Ga3Sr2Ge [Pmm2, orthorhombic]; DFT-PBEsol; electronic DOS in a window of about ±0.2 eV centered on the Fermi energy: 0.331 states/eV per atom; isotropic shear modulus μ (Hill approximation): 40.56 GPa; Young's modulus E in the Hill approximation: 95.71 GPa; Drude plasma energy ħω_p averaged over directions: 3.208 eV; direction-averaged ρλ: 26.16 10⁻¹⁶ Ω m²; Poisson's ratio ν_H in the Hill approximation: 0.180
AlGa2PtLa [Imm2, orthorhombic]; SCAN; electronic DOS in a window of about ±0.2 eV centered on the Fermi energy: 0.454 states/eV per atom
Ag3YMg2 [P4/mmm, tetragonal]; DFT-PBEsol; electronic DOS in a window of about ±0.2 eV centered on the Fermi energy: 0.523 states/eV per atom; isotropic shear modulus μ (Hill approximation): 32.46 GPa; Young's modulus E in the Hill approximation: 84.42 GPa; elastic constant C11: 93.23 GPa; elastic constant C12: 55.33 GPa; elastic constant C13: 58.66 GPa
PtNO2F6 [Cmmm]; DFT (LDA); electronic DOS in a window of about ±0.2 eV centered on the Fermi energy: 0.748 states/eV per atom; degree of spin polarisation around E_F: -59.31 %; max. atomic spin moment m_s: 0.448 μB
Ga2AgMo [P4/mmm, tetragonal]; DFT-r2SCAN; electronic DOS in a window of about ±0.2 eV centered on the Fermi energy: 0.508 states/eV per atom; Drude plasma energy ħω_p averaged over directions: 5.019 eV; unscreened plasma energy in the basal plane: 4.833 eV; c-axis unscreened plasma energy: 5.373 eV; direction-averaged ρλ: 12.29 10⁻¹⁶ Ω m²; in-plane ρ_0 × λ (⊥ c): 13.63 10⁻¹⁶ Ω m²
GaCu8 [I4/mmm, tetragonal], at the lattice parameters of Pd8Ga; DFT-HSE06 (remark: doubtful); electronic DOS in a window of about ±0.2 eV centered on the Fermi energy: 0.279 states/eV per atom
Hf4CN [Cmmm]; DFT-r2SCAN; electronic DOS in a window of about ±0.2 eV centered on the Fermi energy: 0.410 states/eV per atom; Drude plasma energy ħω_p averaged over directions: 4.219 eV; direction-averaged ρλ: 14.60 10⁻¹⁶ Ω m²
FeV2NbTi2 [C2/m, monoclinic], biaxially strained by -4.5% in the (100) plane; HSE12s; electronic DOS in a window of about ±0.2 eV centered on the Fermi energy: 0.514 states/eV per atom; strain energy per atom: 62.14 meV per atom; mean in-plane stress σ_∥ (positive = tensile): -15.73 GPa
Sn4Fe2Ir2CaSr [C222, orthorhombic]; MS-B86bl (remark: not the ground state); electronic DOS in a window of about ±0.2 eV centered on the Fermi energy: 0.622 states/eV per atom; degree of spin polarisation around E_F: -10.12 %; max. atomic spin moment m_s: 2.672 μB
PtRh2V [Ama2, orthorhombic]; DFT-PBEsol; electronic DOS in a window of about ±0.2 eV centered on the Fermi energy: 0.751 states/eV per atom; isotropic shear modulus μ (Hill approximation): 132.1 GPa; Young's modulus E in the Hill approximation: 343.6 GPa; Poisson's ratio ν_H in the Hill approximation: 0.301; polycrystalline longitudinal elastic wave velocity v_l: 5.792 km/s; polycrystalline shear wave velocity: 3.093 km/s
In2Ir3CoZr2 [C222, orthorhombic], biaxially strained by +2% in the (010) plane; rev-vdW-DF2; electronic DOS in a window of about ±0.2 eV centered on the Fermi energy: 0.440 states/eV per atom
Ta2Al3 [C2/m]; r2SCAN+SOC; electronic DOS in a window of about ±0.2 eV centered on the Fermi energy: 0.392 states/eV per atom
AgZrSi [P-6m2, hexagonal]; DFT-r2SCAN; electronic DOS in a window of about ±0.2 eV centered on the Fermi energy: 0.497 states/eV per atom; mean magnitude of the group velocity on the Fermi surface: 2.910 10⁵ m/s; Drude plasma energy ħω_p averaged over directions: 2.600 eV; unscreened plasma energy in the basal plane: 2.288 eV; c-axis unscreened plasma energy: 3.133 eV; direction-averaged ρλ: 22.41 10⁻¹⁶ Ω m²
Co2CaSi2 [I4/mmm, tetragonal], (001) biaxial strain, ε_∥ = +2.4%, ε_⊥ = 0; DFT-r2SCAN; electronic DOS in a window of about ±0.2 eV centered on the Fermi energy: 0.426 states/eV per atom; strain energy per atom: 16.77 meV per atom; mean in-plane stress σ_∥ (positive = tensile): 7.160 GPa
ZnTaNb6 [I4/mmm, tetragonal]; DFT-HSE06; electronic DOS in a window of about ±0.2 eV centered on the Fermi energy: 0.908 states/eV per atom
PdCo2FeN [P4/mmm, tetragonal], [110], [001] shear strain component = +1.12%; LDA+SOC; electronic DOS in a window of about ±0.2 eV centered on the Fermi energy: 1.095 states/eV per atom; max. atomic spin moment m_s: 2.576 μB; largest magnitude of the atomic orbital moment μ_L: 0.064 μB
YCa2S3 [P-3m1, trigonal], ε_[0001] = -1.5%, uniaxial; r2SCAN+D3(BJ); electronic DOS in a window of about ±0.2 eV centered on the Fermi energy: 0.218 states/eV per atom; strain energy per atom: 1.557 meV per atom; uniaxial stress (tension positive): -1.499 GPa
AuTiZr2 [P4/mmm, tetragonal]; MS2; electronic DOS in a window of about ±0.2 eV centered on the Fermi energy: 0.889 states/eV per atom; mean magnitude of the group velocity on the Fermi surface: 2.509 10⁵ m/s
MoIr5 [Cmmm]; r2SCAN+SOC; electronic DOS in a window of about ±0.2 eV centered on the Fermi energy: 0.687 states/eV per atom
vanadium disulfide [R-3m, rhombohedral], (0001) biaxial strain, ε_∥ = +1.6%, ε_⊥ = 0; LDA (VWN); electronic DOS in a window of about ±0.2 eV centered on the Fermi energy: 0.800 states/eV per atom; mean magnitude of the group velocity on the Fermi surface: 2.742 10⁵ m/s; max. atomic spin moment m_s: 0.000 μB
AlCo2Ge2 [P-3m1, trigonal]; DFT-PBEsol; electronic DOS in a window of about ±0.2 eV centered on the Fermi energy: 0.367 states/eV per atom; isotropic shear modulus μ (Hill approximation): 73.33 GPa; Young's modulus E in the Hill approximation: 190.3 GPa; elastic constant C11: 240.2 GPa; elastic constant C12: 92.05 GPa; elastic constant C13: 102.4 GPa
Pt3P2 [P-4m2, tetragonal], at the lattice parameters of Rh3P2; r2SCAN+SOC; electronic DOS in a window of about ±0.2 eV centered on the Fermi energy: 0.421 states/eV per atom
SnAu2 [P4/nmm, tetragonal]; DFT-r2SCAN; electronic DOS in a window of about ±0.2 eV centered on the Fermi energy: 0.312 states/eV per atom
TiNbMoAl [P4mm], +1.8% shear strain between [001] and [110]; r2SCAN+SOC; electronic DOS in a window of about ±0.2 eV centered on the Fermi energy: 0.473 states/eV per atom; mean magnitude of the group velocity on the Fermi surface: 2.890 10⁵ m/s; strain energy per atom: 1.320 meV per atom; shear stress component: 1.358 GPa
AgRhW2 [I4/mmm, tetragonal]; vdW-DF-cx; electronic DOS in a window of about ±0.2 eV centered on the Fermi energy: 0.931 states/eV per atom; mean magnitude of the group velocity on the Fermi surface: 3.590 10⁵ m/s
fluorite-type nickel disilicide, ε_[110] = +3%, uniaxial; DFT-PBEsol; electronic DOS in a window of about ±0.2 eV centered on the Fermi energy: 0.296 states/eV per atom; mean magnitude of the group velocity on the Fermi surface: 6.528 10⁵ m/s; Drude plasma energy ħω_p averaged over directions: 5.585 eV; direction-averaged ρλ: 12.66 10⁻¹⁶ Ω m²; strain energy per atom: 4.583 meV per atom; uniaxial stress (tension positive): 3.990 GPa; vs measured: unstrained NiSi2 (Fm-3m): plasma energy = 4.6 eV
PtMoNbTi [F-43m, cubic], at the lattice parameters of TiNbMoCo; DFT (LDA); electronic DOS in a window of about ±0.2 eV centered on the Fermi energy: 0.896 states/eV per atom; mean magnitude of the group velocity on the Fermi surface: 3.551 10⁵ m/s
Zn2Si [Fm-3m, cubic]; DFT (LDA); electronic DOS in a window of about ±0.2 eV centered on the Fermi energy: 0.218 states/eV per atom; mean magnitude of the group velocity on the Fermi surface: 10.21 10⁵ m/s; isotropic shear modulus μ (Hill approximation): 23.24 GPa; Young's modulus E in the Hill approximation: 64.15 GPa; elastic constant C11: 110.9 GPa; elastic constant C12: 78.59 GPa
Ta4C2PS [P-6m2, hexagonal], at the lattice parameters of V4C2PS; DFT-PBEsol; electronic DOS in a window of about ±0.2 eV centered on the Fermi energy: 0.336 states/eV per atom
Pt2TiSe4Te2 [P-3m1, trigonal], +2% strain along [11-20], no Poisson relaxation; DFT-PBEsol; electronic DOS in a window of about ±0.2 eV centered on the Fermi energy: 0.369 states/eV per atom; degree of spin polarisation around E_F: 50.50 %; max. atomic spin moment m_s: 0.354 μB
Rh3V2Mg [P4/mmm, tetragonal]; OFR2; electronic DOS in a window of about ±0.2 eV centered on the Fermi energy: 0.856 states/eV per atom; degree of spin polarisation around E_F: 17.96 %; max. atomic spin moment m_s: 0.745 μB
Ti2NbC2N [P3m1, trigonal]; vdW-DF3-opt2; electronic DOS in a window of about ±0.2 eV centered on the Fermi energy: 0.344 states/eV per atom